{"formula": "Sr4O3F2", "sg": "C2/m, #12", "case": "(001) facet, 15.3 Å thick film", "xc": "HSE12", "theoretical min. direct gap [eV]": 4.900}
{"formula": "Pb3SSeTe", "sg": "P21/m", "case": "(110) surface, 7.7 Å film", "xc": "sX-LDA", "theoretical min. direct gap [eV]": 1.653}
{"formula": "MgCdZnSe3", "sg": "Imm2, #44", "case": "(010) facet, 8.3 Å thick film", "xc": "HISS", "theoretical min. direct gap [eV]": 3.164}
{"formula": "SrAs", "sg": "P-6m2, #187", "xc": "HSE06", "theoretical min. direct gap [eV]": 1.386}
{"formula": "Mg2NF", "sg": "I41/amd", "case": "(110) surface, 5.9 Å film", "xc": "HSE06", "theoretical min. direct gap [eV]": 1.873}
{"formula": "HfSSe", "sg": "C2/m, #12", "case": "ultrathin sheet, 2-layer slab", "xc": "r²SCAN", "theoretical min. direct gap [eV]": 1.110}
{"formula": "SrCuSF", "sg": "P4/nmm, #129", "xc": "HISS", "theoretical min. direct gap [eV]": 3.402, "lab value": "band gap 3.1 eV"}
{"formula": "Sn2PtS6", "sg": "R-3, #148", "case": "ultrathin sheet, 2-layer slab", "xc": "sX-LDA", "theoretical min. direct gap [eV]": 2.375}
{"formula": "Li2BaGeO4", "sg": "I-42m", "case": "(100) surface, 5.4 Å film", "xc": "HISS+SOC", "theoretical min. direct gap [eV]": 5.004}
{"formula": "CdZn2S3", "sg": "R3m", "xc": "vdW-DF2", "theoretical min. direct gap [eV]": 1.350}
{"formula": "AcHO2", "sg": "P2_1/m, #11", "case": "(100) facet, 17.3 Å thick film", "xc": "LDA", "theoretical min. direct gap [eV]": 3.146}
{"formula": "CaHgI2", "sg": "R-3m", "case": "(11-20) surface, 19.7 Å film", "xc": "GGA-PBEsol", "theoretical min. direct gap [eV]": 2.875}
{"formula": "ScSiTe3", "sg": "P-31m", "xc": "r²SCAN+D3(BJ)", "theoretical min. direct gap [eV]": 1.204}
{"formula": "Cs5AuAs2", "sg": "R-3m, #166", "xc": "HSE12", "theoretical min. direct gap [eV]": 1.970}
{"formula": "M-YTaO4", "sg": "C2/c", "case": "(110) surface, 9.5 Å film", "xc": "HSEsol", "theoretical min. direct gap [eV]": 5.313, "lab value": "bulk YTaO4 (C2/c): band gap 5.0 eV (transmittance)"}
{"formula": "MgCu2SnSe4", "sg": "Pmn21", "case": "(110) surface, 10.6 Å film", "xc": "HISS+SOC", "theoretical min. direct gap [eV]": 1.968}